Computed values

SrHN (space group Pnma); GGA-PBEsol; calculated smallest direct gap 1.975 eV
Ba1 Ca1 Sn2 Zn2(11-20) (space group P-3m1, trigonal), thickness t = 4.7 Å; GGA-PBEsol; work function 3.26 eV
Hf2V2SiGe (space group Cmcm); optB88-vdW; calculated band gap 0.00 eV
Bi1 N1 Y2(100) (space group P4/nmm, tetragonal), thickness t = 11.3 Å; GGA-PBEsol; work function 3.31 eV
K3ReC4N4O2 (space group P-1), neutral N-on-C antisite (site 1 of 2), 28-atom cell, from the pure elements; GGA-PBEsol; formation energy 0.14 eV
Al1 Cu1 Se1 Te1 (space group Cc, monoclinic); r2SCAN meta-GGA; lattice constant a 8.225 Å; lattice constant b 8.225 Å; lattice constant c 7.033 Å; density 5.062 g/cm³; mean distance to the nearest neighbour 2.462 Å; β of the conventional cell 125.0 °
La5 Ni1 Te2(010) (space group Pbam, orthorhombic), thickness t = 6.3 Å; DFT-LDA; density of states within about 0.2 eV of the Fermi level 1.301 states/eV per atom
rocksalt AgBr, neutral copper interstitial defect, 32 atoms per supercell; r²SCAN+D4; calculated widest gap near the Fermi level 1.006 eV; calculated gap between filled and empty levels 0.000 eV [observed: undoped AgBr (Fm-3m): band gap = 2.5 eV (powder, UV-vis diffuse reflectance)]
Al4 O10 Ti1 Zr1 (space group Amm2, orthorhombic), neutral aluminum vacancy (site 1 of 2), 48 atoms per supercell; r2SCAN meta-GGA; net spin moment of the cell 3 μB; largest spin moment on one atom 0.726 μB
Mg4 O5 V1 (space group I4/m, tetragonal); SevenNet-l3i5 (machine-learned potential) (remark: not the ground state); volume 9.9 Å³/atom
In8 Pd1 Y2 (space group P4/mmm, tetragonal), tin dopant on an indium site (site 1 of 3), on 1 of 24 sublattice sites; SG4; density of states within about 0.4 eV of the Fermi level 0.379 states/eV per atom
Ba1 Cu2 Te2 (space group Pnma, orthorhombic); HSEsol; calculated smallest direct gap 1.345 eV
La2 Pt1 Si2 (space group C2/m, monoclinic), neutral platinum vacancy, 30 atoms per supercell; HSE06 hybrid DFT; density of states within about 0.4 eV of the Fermi level 0.483 states/eV per atom
ordered CdS0.5Se0.5 (space group P-4m2, tetragonal), phosphorus dopant on a selenium site, on 1 of 8 sublattice sites; DFT-LDA (remark: doubtful); net spin moment of the cell 0.327 μB; largest spin moment on one atom 0.163 μB
Co1 Mn1 Ni8 Pd2 (space group I4mm, tetragonal); DFT-LDA; density of states within about 0.4 eV of the Fermi level 1.544 states/eV per atom; spin polarisation near the Fermi level -38.87 %; largest spin moment on one atom 3.158 μB
Ca1 Sc1 Se2 (space group P4/nmm, tetragonal), neutral carbon interstitial defect, 32-atom supercell, elemental reference states; r²SCAN+SOC (remark: doubtful: it includes the strain energy of another functional's geometry); formation energy 2.08 eV
cubic antiperovskite Ca3GeO (space group Pm-3m, cubic), selenium dopant on an oxygen site, on 1 of 8 sublattice sites; WC (remark: doubtful: it includes the strain energy of another functional's geometry); substitution energy 5.11 eV
Cs2ThIBr5 (space group I4mm); HSE06 hybrid DFT; density 4.283 g/cm³; mean distance to the nearest neighbour 3.135 Å; lattice constant a 8.214 Å; lattice constant c 11.77 Å; mean distance from I to its nearest neighbour 3.089 Å; mean distance from Br to its nearest neighbour 2.828 Å
Co1 Ga1 Sc2 (space group Fm-3m, cubic), neutral cobalt vacancy, 32 atoms per supercell; PBEsol+DMFT (remark: not the ground state); largest lasting moment of a d shell in the paramagnet 1.420 μB; largest instantaneous moment of a d shell 1.771 μB
Ca1 N4 Sr1 Ti2 (space group P4mm, tetragonal), neutral native strontium interstitial, 32 atoms per supercell; MGGAC (remark: doubtful: the moment doesn't fit the electron count, so bands are partly filled on this k-mesh); net spin moment of the cell 0.642 μB; largest spin moment on one atom 0.074 μB
Cr1 In1 S3 (space group Cmc21, orthorhombic); r²SCAN+rVV10; electron effective mass 1.08 m_e
Ge4 Ni3 Pt1 Ti4 (space group P-43m, cubic); r2SCAN meta-GGA; volume 15.5 Å³/atom
Li1 Na1 Te1(010) (space group Pnma, orthorhombic), thickness t = 4.6 Å; HSE06 hybrid DFT; calculated smallest direct gap 2.749 eV
YMnRuC2 (space group I-4m2), Mo substituting for Ru, 1 in 5; SOGGA (remark: doubtful: it includes the strain energy of another functional's geometry); substitution energy 0.56 eV